Computed values

Calculations on In₂Ga₂Al₃N₇ (R3m) with GGA-PBEsol yield a compression modulus of 173 GPa. With SCAN+rVV10, we obtain for Be (P6₃/mmc) (+5.4% shear strain between [0001] and [11-20]) a computed band gap Eg of 0.00 eV. Measurements on unstrained Be (P63/mmc) find a band gap of 0 eV (a metal, no gap). With r2SCAN meta-GGA, we obtain for Ba₂MnO₂Cl₂ (I4/mmm) (on the lattice of Sr2MnO2Cl2) an average DOS within approximately ±0.2 eV of the Fermi level of 0.091 states/eV per atom, a degree of spin polarisation around EF of -17.82 % and a maximum local spin moment of 4.185 μB. Calculations on WTiSiGe₃ (Amm2) with GGA-PBEsol yield a V/N of 14.8 Å^3/atom.